First-principles data

Task: estimate the PBEsol result for B2 RuSc in Pm$\bar{3}$m, #221.
Answer: Poisson's ratio (Hill average) 0.335, longitudinal speed of sound in a polycrystal 5.542 km/s, transverse speed of sound in a polycrystal 2.761 km/s and elastic Debye temperature 366.7 K

Q: What does PBEsol give for AlRu$_{2}$Nb in Fm$\bar{3}$m, #225?
A: The Poisson's ratio (Hill average) is 0.285, the longitudinal speed of sound in a polycrystal is 6.709 km/s, the transverse speed of sound in a polycrystal is 3.680 km/s and the elastic Debye temperature is 502.7 K.

Task: estimate the PBEsol result for zinc-blende boron arsenide ((001) in-plane biaxial strain of +1%).
Answer: Poisson's ratio (Hill average) 0.141, longitudinal speed of sound in a polycrystal 7.634 km/s, transverse speed of sound in a polycrystal 4.934 km/s and elastic Debye temperature 671.2 K
Experimentally, unstrained BAs (cubic, F-43m) has a Poisson's ratio of 0.22. Experimentally, unstrained BAs (zincblende, F-43m) has a Debye temperature of 800 K.

Q: What does PBE give for antifluorite rubidium monoxide in Fm$\bar{3}$m, #225?
A: The Poisson's ratio (Hill average) is 0.348, the longitudinal speed of sound in a polycrystal is 2.945 km/s, the transverse speed of sound in a polycrystal is 1.421 km/s and the elastic Debye temperature is 158.3 K.

Task: estimate the PBEsol result for rock-salt calcium sulfide.
Answer: Poisson's ratio (Hill average) 0.223, longitudinal speed of sound in a polycrystal 6.633 km/s, transverse speed of sound in a polycrystal 3.961 km/s and elastic Debye temperature 462.9 K

Q: What does LDA give for KF in Fm-3m?
A: The Poisson's ratio (Hill average) is 0.293, the longitudinal speed of sound in a polycrystal is 5.084 km/s, the transverse speed of sound in a polycrystal is 2.749 km/s and the elastic Debye temperature is 354.0 K.
When it is measured, the Poisson's ratio is 0.275 (rock salt, 295 K, Hill average of single-crystal constants, ultrasonic pulse), the longitudinal speed of sound is 4.641 km/s (298 K), the transverse speed of sound is 2.549 km/s (rock salt, 300 K, Hill average of single-crystal constants, ultrasonic pulse) and the Debye temperature is 336 K (measured at about half the Debye temperature).

Q: What does PBEsol give for NbO in Pm-3m?
A: The Poisson's ratio (Hill average) is 0.245, the longitudinal speed of sound in a polycrystal is 8.072 km/s, the transverse speed of sound in a polycrystal is 4.689 km/s and the elastic Debye temperature is 671.9 K.
In experiments on it, the Debye temperature is 657 K (ordered defect NaCl, calorimetric, extrapolated to 0 K).

Q: What does LDA give for CsBr in Pm-3m (on the lattice of CsCl)?
A: The Poisson's ratio (Hill average) is 0.290, the longitudinal speed of sound in a polycrystal is 3.391 km/s, the transverse speed of sound in a polycrystal is 1.844 km/s and the elastic Debye temperature is 194.2 K.
Measurements on unstrained CsBr (CsCl structure, Pm-3m) find a transverse speed of sound of 1.393 km/s (polycrystal, derived from elastic constants and density, VRH average) and a Debye temperature of 149.5 K (from elastic constants, near 0 K). Measurements on unstrained CsBr (CsCl type, Pm-3m) find a longitudinal speed of sound of 2.478 km/s (single crystal, 298 K, Hill average of single-crystal constants, ultrasonic pulse). Measurements on unstrained CsBr (cubic, Pm-3m) find a Poisson's ratio of 0.26 (polycrystal, 293 K).